Calculated properties

Zn3STe2 [No. 21], -1.2% biaxial strain in the (001) plane by DFT (PBEsol) -> volume 24.4 Å3/atom
CaPbTi2O5S [No. 38] by PET-OMat-S (machine-learned potential) -> volume 15.2 Å3/atom
K2TaNbO6 [No. 160] by RPBE -> volume 13.6 Å3/atom
alpha-NaS [No. 189], +1% uniaxial strain along [11-20] by DFT (PBEsol) -> volume 22.0 Å3/atom; vs expt.: unstrained NaS (R-3m): volume = 26.23 Å³/atom (diffraction)
Os [No. 194] by PET-MAD-S 1.6 (machine-learned potential) -> volume 14.1 Å3/atom; vs expt.: volume = 13.98 Å³/atom (diffraction)
Cs2Se [No. 194] by PBE+D3(BJ) -> volume 40.4 Å3/atom
Pb2HfTiO6 [No. 25], -0.8% biaxial strain in the (001) plane by MACE-MPA-0 (machine-learned potential) -> volume 14.0 Å3/atom
LaGaAs [No. 119] by DFT (PBEsol) -> volume 23.0 Å3/atom
MgCd2STe2 [No. 44], +2% biaxial strain in the (100) plane by PET-OMat-S (machine-learned potential) -> volume 32.4 Å3/atom
zincblende GaN [No. 216], -1.2% biaxial strain in the (001) plane by CHGNet 0.3.0 (machine-learned potential) -> volume 11.6 Å3/atom; vs expt.: unstrained GaN (P63mc): volume = 11.52 Å³/atom (diffraction)
Zn2SSe [No. 160], at 3 GPa by Stillinger-Weber (force field) -> volume 20.7 Å3/atom
ScInAl2As4 [No. 156], -0.75% biaxial strain in the (0001) plane by DFT-LDA -> volume 24.6 Å3/atom
SnSiO4 [C2] by SevenNet-l3i5 (machine-learned potential) -> volume 18.5 Å3/atom
lonsdaleite (C) [P63/mmc] by PET-OMat-S (machine-learned potential) -> volume 5.7 Å3/atom; vs expt.: volume = 5.56 Å³/atom (diffraction)
lithium niobate-type ZnGeO3 by DFT (PBEsol) -> volume 9.6 Å3/atom
Si5C [I-4m2], -1% uniaxial strain along [001] by r2SCAN meta-GGA -> volume 16.4 Å3/atom
LiHV2O6 [No. 146], at 1.5 GPa by DFT (PBEsol) -> volume 8.5 Å3/atom
Ga3AsSb2 [P3m1] by CHGNet 0.3.0 (machine-learned potential) -> volume 27.7 Å3/atom
MgPbS2 [R3m] by r2SCAN+rVV10 -> volume 27.8 Å3/atom
AgScF4 [No. 123], at 4 GPa by DFT (PBEsol) -> volume 15.9 Å3/atom
W3MoS4Te4 [No. 156], +2% biaxial strain in the (0001) plane by rev-vdW-DF2 -> volume 22.0 Å3/atom
AlB3N4 [No. 25], at 4.5 GPa by GFN1-xTB (tight binding) -> volume 9.2 Å3/atom
CuAu-ordered InGaSb2 [No. 115] by PET-OMat-S (machine-learned potential) -> volume 33.2 Å3/atom
NiO8ICl [R3] by rVV10 -> volume 14.2 Å3/atom